DFT results

optPBE-vdW run on CdZnSSe in #25 finished: average volume per atom = 25.0 Å^3/atom
HSEsol+SOC run on Ga2InNSb2 in Cm finished: average volume per atom = 22.7 Å^3/atom
GGA-PBEsol run on TiTa7 in #123 finished: average volume per atom = 17.5 Å^3/atom
MACE-MPA-0+D3(BJ) (machine-learned potential) run on CsRbGeBr4 in I4mm, -1% biaxial strain in the (110) plane finished: average volume per atom = 37.7 Å^3/atom
BLYP run on Ga3SbN3As in #156 finished: average volume per atom = 16.3 Å^3/atom
HSE06 run on MgCd2HgSSe3 in #6 finished: average volume per atom = 27.5 Å^3/atom
MACE-MPA-0 (machine-learned potential) run on Ga2B4As3N3 in #156 finished: average volume per atom = 12.2 Å^3/atom
TM run on Pb2CuO4 in #139 finished: average volume per atom = 13.1 Å^3/atom
LDA run on rhombohedral bismuth in #166 finished: average volume per atom = 33.8 Å^3/atom [measured: volume 35.38 Å³/atom (diffraction)]
GGA-PBEsol run on BaZn2O3 in #71 finished: average volume per atom = 13.1 Å^3/atom
GGA-PBEsol run on Ba3La2Y2O9 in R3 finished: average volume per atom = 18.0 Å^3/atom
N12 run on EuPdGe3 in #107 finished: average volume per atom = 19.4 Å^3/atom